DFT results

Compound & Space group & Case & Functional & Remark & Result & experimental value \\
\hline
rhombohedral Sr$_{6}$CdZrB$_{6}$O$_{18}$ & No. 148 & - & r2SCAN & - & high-frequency dielectric constant ε$_{∞}$ (r2SCAN) 3.14 & - \\
orthorhombic Ta$_{8}$SrO$_{14}$ & No. 55 & - & r2SCAN & - & magnetization M 0.0 μB per atom & - \\
tetragonal In$_{3}$AgAs$_{2}$S$_{2}$ & No. 115 & - & r²SCAN+rVV10 & - & ρ$_{calc}$ 5.29 g/cc; energy above the convex hull of competing phases 42 meV per atom; cohesive energy per atom 3.36 eV atom⁻¹ & - \\
orthorhombic InNa$_{3}$Rb$_{2}$O$_{4}$ & No. 58 & - & HSE06+D3 & - & magnetization M 0.0 μB per atom & - \\
hexagonal AlLu$_{3}$ & No. 194 & (10$\bar{1}$0) surface plane & r2SCAN & - & WF 3.6 eV & - \\
tetragonal Pr$_{5}$GeSi$_{2}$ & No. 140 & - & PBEsol & 4f levels left out & calculated band gap E$_{g}$ 0.0 eV & - \\
tetragonal OsZr$_{4}$ & No. 87 & - & r2SCAN & - & formation enthalpy -0.2 eV atom⁻¹ & - \\
cubic Pd$_{7}$Li & No. 225 & - & r²SCAN+DMFT at 600 K with a fixed double counting & with mostly assumed scattering & paramagnetic DMFT electronic thermal conductivity at 600 K 79.8 W/m·K & - \\
trigonal Al$_{2}$CaGe$_{2}$ & No. 164 & - & PBEsol & - & mean atomic volume 21 Å^3/atom & volume 21.68 Å³/atom (293 K, diffraction) \\
orthorhombic GaBiO$_{3}$ & No. 54 & - & r2SCAN & - & formation enthalpy -1.7 eV atom⁻¹ & - \\
Ga7Te10 & R32 & - & DD-r²SCANH with spin-orbit coupling & - & calculated band gap E$_{g}$ 1.6 eV & - \\
tetragonal Ga$_{3}$SrGe & No. 107 & (103) surface plane & r2SCAN & - & surface energy γ 0.6 J m-2 & - \\